Computed values

In the lab, GaSe (P63/mmc) shows a band gap of 2.01 eV (295 K, photoluminescence peak). With PBE+D3(BJ), we obtain for β-GaSe (P63/mmc) a calculated widest DOS gap near the Fermi level E_F of 0.823 eV and a calculated energy separation between the highest filled and lowest empty states of 0.823 eV.